compound, symmetry, system, method, remark, formation energy from the elements [eV atom⁻¹], lab value
BaTiP2, No. 63, -, MACE-MPA-0+D3(BJ) (machine-learned potential), -, -0.98, -
NiAg5, Cmmm, -, HSE, doubtful: it includes the strain energy of another functional's geometry, 0.15, -
In4GaP4Bi, R3m, -, GGA-PBEsol, -, -0.10, -
Ta2VCo3, No. 194, -, r²SCAN, -, -0.19, -
Zr2Pt6B, Fm-3m, -, r²SCAN, -, -0.80, -
CaAu4Bi2, No. 166, -, r²SCAN, -, -0.21, -
HfW2TaC4, No. 12, -, r²SCAN, -, -0.42, -
Ge2Bi2Te5, P1, P1 order with 61% unlike pairs, optB88-vdW, doubtful: it includes the strain energy of another functional's geometry, -0.12, "Ge2Bi2Te5 (P-3m1): formation enthalpy -210 kJ/mol, or -0.2418 eV/atom (powder, 298 K, EMF of concentration cells)"
Rb2PbSb2, Ibam, -, rVV10, doubtful: it includes the strain energy of another functional's geometry, -0.24, -
AuBiS2, No. 166, -, GGA-PBEsol, -, -0.10, -
SnCu2SbBi2, No. 8, -, GGA-PBEsol, -, 0.08, -
ZrCrP, No. 62, -, HSE, -, -1.03, -
CdSn3Se4, No. 166, "R3m ordering, 25% unlike pairs", SOGGA, doubtful: it includes the strain energy of another functional's geometry, -0.43, -
RbHgBr3, No. 221, -, PET-OMAD-S (machine-learned potential), -, -1.08, -
CrOBrCl3, P1, -, rev-vdW-DF2, -, -0.96, -
Cu4MgSn, No. 12, -, GGA-PBEsol, -, -0.03, -
InAsS3Se, No. 1, -, HSE, -, -0.27, -
TiCo4Cu, No. 216, -, revTPSS, doubtful: it includes the strain energy of another functional's geometry, -0.08, -
SnSeTe, No. 1, -, rev-vdW-DF2, -, -0.15, -
Sn2CrTe6, No. 12, -, rev-vdW-DF2, -, -0.12, -
Zr5VC6, No. 12, -, r²SCAN, doubtful: two programs disagree under PBEsol, -0.91, -
Au2SbSe, No. 166, -, RPA@r2SCAN, -, 0.05, -
HfSTe, No. 10, -, optB88-vdW, doubtful: it includes the strain energy of another functional's geometry, -1.33, -
HfNb2Ta6C6, No. 71, -, AM05, doubtful: it includes the strain energy of another functional's geometry, -0.68, -